First-principles data

With r²SCAN, we obtain for Na3Tl (space group I4/mmm) an atomic volume of 29.1 Å^3/atom.

With r²SCAN, we obtain for cubic BeHg3Te4 (space group P-43m) an atomic volume of 31.8 Å^3/atom.

With r²SCAN, we obtain for hexagonal Ti2Sc3Si3 (space group P6_3/mcm) an atomic volume of 17.7 Å^3/atom.

Calculations on tetragonal Ag2CaGe2 (space group I4/mmm) with r²SCAN yield an atomic volume of 20.4 Å^3/atom. Experimentally, it has a volume of 20.49 Å³/atom (diffraction).

With rev-vdW-DF2, we obtain for EuGe2-type calcium disilicide an atomic volume of 21.2 Å^3/atom. In the lab, it shows a volume of 22.25 Å³/atom (diffraction).

Calculations on tetragonal AgMg8 (space group I4/mmm) with r²SCAN yield an atomic volume of 21.4 Å^3/atom.

Calculations on rhombohedral thallium bismuth disulfide (space group R-3m) with r²SCAN yield an atomic volume of 27.3 Å^3/atom. Experimentally, TlBiS2 (R-3m) has a volume of 26.59 Å³/atom (295 K, diffraction).

Calculations on orthorhombic AuAsS (space group Pca2_1) with HSE06+D3 yield an atomic volume of 20.7 Å^3/atom.

With HSE06+D3, we obtain for monoclinic palladium(II) selenate (space group C2/c) an atomic volume of 14.1 Å^3/atom.

With rev-vdW-DF2, we obtain for orthorhombic Pt2B (space group Pnnm) an atomic volume of 13.2 Å^3/atom.

With HSE06, we obtain for orthorhombic Pt3ZnO6 (space group Cmmm) an atomic volume of 11.1 Å^3/atom.

With HSE06+D3, we obtain for orthorhombic strontium selenite (space group Pnma) an atomic volume of 14.8 Å^3/atom. As measured, SrSeO3 (P21/m) has a volume of 15.29 Å³/atom (295 K, diffraction).